1. monoclinic zirconia [P2_1/c, No. 14], (001) biaxial strain, ε = +3%: r2SCAN calculated band gap 4.0 eV [experiment: unstrained ZrO2 (P21/c): band gap = 5.5 eV]
2. h-boron nitride, (0001) biaxial strain, ε = -2%: PBEsol calculated band gap 3.6 eV [experiment: unstrained BN (hexagonal, P63/mmc): band gap = 5.8 eV (direct)]
3. antimony [P6_3/mmc, No. 194]: optB88-vdW calculated band gap 0.0 eV [experiment: Sb (amorphous): band gap = 0.1 eV]
4. Zn3SeTe2 [P3m1, No. 156], (0001) biaxial strain, ε = -1%: HSE06@PBE calculated band gap 1.5 eV
5. cubic CsO4Cl [F-43m]: GW (G0W0@PBE) calculated band gap 8.5 eV
6. InGaAl2O6 [R3, No. 146], (0001) biaxial strain, ε = +0.8%: PBE calculated band gap 2.8 eV
7. titanium diselenide [P4_2/nmc, No. 137], at p = 2 GPa: LDA calculated band gap 0.0 eV [experiment: TiSe2 (1T, normal state (1x1x1), P-3m1) at ambient pressure: band gap = 0.08 eV (300 K, ARPES)]
8. BiRuLa2O6 [R3], at 2.5 GPa: HSE06 calculated band gap 0.0 eV